Computed values

Compound	Symmetry	System	Functional	Remark	Result	experiment
MgGa2O4	Pnma	strained +3.38% in shear between [100] and [010]	M05	-	calculated minimum direct band gap 5.827 eV	-
SrNiRuGe2	I-4m2	under biaxial strain of -0.8% in the (100) plane	GGA-PBEsol	-	atomic volume 18 Å³/atom	-
V4GaPb	P4/mmm	-	WC	-	N(E) within ~0.2 eV of EF 0.679 states/eV per atom	-
Ta2MoS4Se2	P-6m2	+3% biaxial strain in the (0001) plane	LDA	-	N(E) within ~0.2 eV of EF 0.607 states/eV per atom; energy relative to the unstrained structure 25.32 meV per atom; mean in-plane stress σ∥ (positive = tensile) 6.779 GPa	-
P2O5	P63/mmc	-	HSE06+D3	-	conduction-band effective mass 0.58 m_e	-
TaNb2Ni2Al7	Cm	-	GGA-PBEsol	-	atomic volume 15 Å³/atom	-
InB2N3	P63/m	-	r2SCAN+rVV10	-	atomic volume 11 Å³/atom	-
YTaN2O	P4mm	-	HSE	doubtful	hole effective mass (harmonic mean over directions) 0.617 m_e	-
In2S2Se	R-3m	-	PET-MAD-S 1.6+D3(BJ) (machine-learned potential)	-	G_VRH 21.75 GPa; VRH Young's modulus 55.63 GPa; single-crystal elastic constant C11 114.2 GPa; single-crystal elastic constant C12 44.76 GPa; single-crystal elastic constant C13 19.10 GPa; single-crystal elastic constant C33 41.65 GPa	-
RbTl2TaSe4	I-42m	-	optB88-vdW	-	conduction-band effective mass 1.07 m_e	-
Pt3Ni4Cu	I4/mmm	external pressure of 15 GPa	HSE	-	N(E) within ~0.2 eV of EF 0.397 states/eV per atom; degree of spin polarisation around EF -36.46 %; maximum local spin moment 0.958 Bohr magnetons	-
VCuCd2	P4/mmm	-	TM	-	calculated bandgap energy 0.0 eV	-
Zr3TiO8	I-42m	+0.8% biaxial strain in the (001) plane	HLE17	-	conduction-band effective mass 3.28 m_e	-
FeSbO4	I41md	moments aligned ferromagnetically	GGA-PBEsol	-	N(E) within ~0.4 eV of EF 0.362 states/eV per atom; degree of spin polarisation around EF -62.92 %; maximum local spin moment 2.557 Bohr magnetons	-
FeIrZn4	C2/m	-	GGA-PBEsol	-	atomic volume 13 Å³/atom	-
Pt2PdFe3	P3m1	-	GGA-PBEsol	without LO-TO splitting	top zone-centre optical mode 267 cm⁻¹	-
K2In2O2TeS	Pmm2	-	SevenNet-0 (machine-learned potential)	-	softest optical mode frequency at q = 0 (negative if unstable) 12.00 cm⁻¹	-
Mo2VReTe8	Imm2	under biaxial strain of +2% in the (010) plane	r2SCAN+rVV10	-	calculated minimum direct band gap 0.665 eV	-
Ta2MoO8	Cmm2	-	GGA-PBEsol	-	atomic volume 14 Å³/atom	-
VO2	Fm-3m	keeping the WO2 lattice	LDA+U	-	N(E) within ~0.2 eV of EF 0.738 states/eV per atom; mean magnitude of the group velocity on the Fermi surface 1.974 10⁵ m/s; degree of spin polarisation around EF 85.69 %; maximum local spin moment 1.381 Bohr magnetons	-
CdMg7S6Se2	P3m1	-	MACE-MPA-0 (machine-learned potential)	-	softest optical mode frequency at q = 0 (negative if unstable) 26.45 cm⁻¹	-
Ba3OS2	P-3m1	ordering with P3m1 symmetry, 17% of pairs unlike	r²SCAN	-	hole effective mass (harmonic mean over directions) 0.789 m_e; total energy minus that of the P-3m1 configuration in which 33% of pairs are unlike -1.269 meV per atom	-
Zr3AlN	Cmcm	under biaxial strain of +0.8% in the (010) plane	r²SCAN	-	atomic volume 18 Å³/atom	-
L10 CoPt	P4/mmm	-0.5% axial strain in the [001] direction	HSE	-	N(E) within ~0.2 eV of EF 0.418 states/eV per atom; degree of spin polarisation around EF -46.01 %; maximum local spin moment 2.351 Bohr magnetons	CoPt (P4/mmm): ordered moment 1.7 μB (for Co, on a powder)
Sr3GeO	Pnma	+1.5% biaxial strain in the (001) plane	HSE	-	calculated minimum direct band gap 0.881 eV	-
AgCu2PTe4	P1	-	PET-OMat-S (machine-learned potential)	-	formation energy from the elements 0.0 eV/atom	-
BaLaBiZrO6	R3	-	GGA-PBEsol	-	formation energy from the elements -2.8 eV/atom	-
Ba2TiGeO6	P4/mmm	-	GW (G₀W₀@HSE06)	-	photon energy at which the absorption coefficient reaches 10 μm⁻¹ 4.848 eV; R(589 nm) 13.77 %; n(589 nm) 2.180; extinction coefficient k at 589 nm 0.000; n(193 nm) 1.736; extinction coefficient k at 193 nm 0.885	-
CoPt3	P4/nmm	-	PET-OMat-S (machine-learned potential)	-	atomic volume 15 Å³/atom	CoPt3 (Pm-3m): volume 14.06 Å³/atom (diffraction)
In3GaTeSe2S	P2/m	strained +1.5% in shear between [100] and [010]	rev-vdW-DF2	-	calculated bandgap energy 0.2 eV	-
CaMgPt4	F-43m	-	SevenNet-0 (machine-learned potential)	-	atomic volume 18 Å³/atom	-
B2PAs	R3m	under biaxial strain of -2.4% in the (10-10) plane	DD-PBE0	-	calculated minimum direct band gap 3.296 eV	-